Simulation summary

formula, symmetry, system, theory, remark, result, lab value
Rh2SbAsSe2, P21, -, TM, -, electron effective mass 0.44 m_0, -
fluorite-type platinum dialuminide, "Fm-3m, #225", "ε = -3.6% along [001], all other strain components zero", HSE06 hybrid DFT, without LO-TO splitting, highest-frequency Γ mode without LO–TO splitting 339 cm⁻¹, -
Cs₂SrCdCl₆, "Fm-3m, #225", -, DFT-LDA, -, mean atomic volume 29.8 Å3/atom, -
LiAgGa₂S₄, "I-42m, #121", -, HISS, -, mean atomic volume 20.4 Å3/atom, -
Ti2VPt, P4/mmm, -, r2SCAN+SOC, -, mean atomic volume 15.1 Å3/atom, -
BaSbP, "Cmmm, #65", at a pressure of 4.5 GPa, r2SCAN meta-GGA, doubtful, electronic density of states near the Fermi level (within about 0.2 eV) 0.254 states/eV per atom, -
InNbO4, P2/c, -, PET-OMAD-S (machine-learned potential), -, mean atomic volume 12.1 Å3/atom, volume = 11.96 Å³/atom (diffraction)
1T-niobium(IV) telluride, -, -, PBEsol+DMFT, -, highest long-lived on-site d-electron moment in the paramagnetic (PM) phase 0.189 Bohr magnetons; largest instantaneous d-shell magnetic moment 1.774 Bohr magnetons; QP mass enhancement 1.144, -
TiAg₂In, "Fm-3m, #225", -, PET-OMAD-S (machine-learned potential), without LO-TO splitting, highest-frequency Γ mode without LO–TO splitting 180 cm⁻¹, -
MgHfZn, "P4/nmm, #129", -, MACE-MPA-0 (machine-learned potential), doubtful: it relaxed to a cell whose proportions differ from the given one's by over 8%, shear modulus (VRH average) 35.71 GPa; Young's modulus (Voigt–Reuss–Hill average) 91.33 GPa; elastic constant C11 118.0 GPa; elastic constant C12 34.96 GPa; elastic constant C13 57.94 GPa; elastic constant C33 83.11 GPa, -
CaLaIr, "P3m1, #156", -, PET-MAD-S 1.6 (machine-learned potential), -, K0 26 GPa, -
ScAl2N3, I-4m2, -, BEEF-vdW, -, elastic constant C33 241.2 GPa; elastic constant C44 83.93 GPa; polycrystalline Poisson's ratio ν (Hill average) 0.311; polycrystalline longitudinal sound velocity 9.077 km/s; polycrystalline shear wave velocity 4.753 km/s; elastic Debye temperature θD 692.4 K, -
BaSrNi₂Ru₂Ge₄, "C222, #21", -, DFT (PBEsol), -, lowest ω_opt(Γ) (< 0 if imaginary) 90.12 cm⁻¹, -
Sc₃GaAlN₅, "R3m, #160", -, DFT (PBEsol), without LO-TO splitting, highest-frequency Γ mode without LO–TO splitting 758 cm⁻¹, -
InAlTe₃, "Cc, #9", -, DFT (PBEsol), -, mean atomic volume 33.1 Å3/atom, -
TiMnPb, "P6₃/mmc, #194", -, r2SCAN+rVV10, doubtful, mean atomic volume 18.6 Å3/atom, -